[GGA-PBEsol] CsCl-type AlFe (remark: without LO-TO splitting): ω_max(Γ) = 360 cm⁻¹
[GGA-PBEsol] Si2CGe in Cm, -2.4% uniaxial strain along [100]: maximum first-shell Ge–neighbour separation r_max = 2.384 Å, average strain perpendicular to the loading direction = 0.661 %
[GGA-PBE] Al2NiTi in Pmn21, no. 31: average DOS within approximately ±0.2 eV of the Fermi level = 0.719 states/eV per atom
[GGA-PBE] Na3ClI2 in P-3m1, no. 164, (0001) plane strained biaxially by +1.5%: volume = 31 A^3/atom
[rigid-ion Morse (force field)] CoMgO2 in P3m1, no. 156: bulk elastic modulus = 117 GPa
[HSE] quartz-type AlAsO4, keeping the AlPO4 lattice: theoretical minimum direct energy gap = 5.855 eV
[GGA-PBEsol] SnCd2Se2Te in Imm2, no. 44, keeping the Ge2SnSe2Te lattice: mean nearest-neighbor separation = 2.862 Å, average of the 6 shortest interatomic distances from the Cd site = 2.900 Å
[WC] AgCo in Pm-3m, no. 221: ΔE_f = 0.6 eV per atom
[GGA-PBE] TaScO4 in Pmn21, no. 31: ΔE_f = -3.2 eV per atom
[r²SCAN] AlIn2As3 in I-4m2, no. 119, uniaxial [110] strain of -2%: strain energy per atom = 1.960 meV/atom, uniaxial stress (+ tensile, − compressive) = -1.148 GPa
[GGA-PBEsol] MoTe2, two-dimensional crystal, biaxial in-plane strain ε = +0.5%: mean nearest-neighbor separation = 2.704 Å, thickness between the outermost atoms = 3.592 Å, shortest Te nearest-neighbour distance = 2.704 Å, maximum first-shell Te–neighbour separation r_max = 2.704 Å
[PET-OMat-S (machine-learned potential)] Nb4Ti4C5 in Cm, no. 8: VRH shear modulus G = 96.63 GPa, polycrystalline Young's modulus (Hill) = 248.3 GPa
[PBE+D3] AlGaNP in P3m1, no. 156, under 3 GPa: volume = 15 A^3/atom
[mBJ] Sc2GaAlSe6 in Cm: directional harmonic mean hole mass ⟨1/m_h*⟩⁻¹ = 1.167 mₑ
[LDA (VWN)] Se in Pm-3m, no. 221: theoretical energy gap = 0.0 eV [experimental value: Se (P3121): band gap 1.8 eV (0 K)]
[r²SCAN] CsCl-type CsBr, under 4 GPa: cell length a = 4.091 Å, density ρ = 5.160 g/cm3, mean nearest-neighbor separation = 3.543 Å, shortest Cs nearest-neighbour distance = 3.543 Å, maximum first-shell Cs–neighbour separation r_max = 3.543 Å, relative change in volume ΔV/V_0 = -15.38 % [experimental value: CsBr (CsCl type, Pm-3m) at ambient pressure: a = 4.295 Å (powder, 301 K, X-ray diffraction); CsBr (cubic, Pm-3m) at ambient pressure: density 4.44 g/cm³]
[r²SCAN] VMn6AgO12 in R-3, no. 148: maximum site-projected spin moment = 3.820 μ_B
[r²SCAN] Cd3B2Pb3C2 in P-6m2, on the lattice of Cd3B2Ge3C2: theoretical energy gap = 0.0 eV
[vdW-DF-cx] Al3AuHf2 in R-3m, no. 166: average DOS within approximately ±0.2 eV of the Fermi level = 0.701 states/eV per atom
[r²SCAN] TaKO3 in Pnma, no. 62: volume = 15 A^3/atom [experimental value: TaKO3 (Pm-3m): volume 12.69 Å³/atom (298 K, diffraction)]
[mBJ] RbCd2AsTe in I-4m2 (remark: doubtful: the gap is so narrow that the bands may be crossed or inverted): theoretical minimum direct energy gap = 0.045 eV
[BLYP] AuPtCs2F6 in Fm-3m, no. 225: average DOS within approximately ±0.2 eV of the Fermi level = 0.183 states/eV per atom
[GGA-PBE] RuSi in P63/mmc, no. 194, under 4.5 GPa: volume = 14 A^3/atom
[PET-OMat-S (machine-learned potential)] BiIn2Au2 in P3m1, no. 156: second-order elastic constant C44 = 4.42 GPa, Voigt-Reuss-Hill Poisson ratio ν_VRH = 0.445, longitudinal wave velocity of the polycrystalline aggregate = 2.251 km s⁻¹, polycrystalline transverse sound velocity = 0.709 km s⁻¹, elastic Debye temperature θ_D = 81.26 K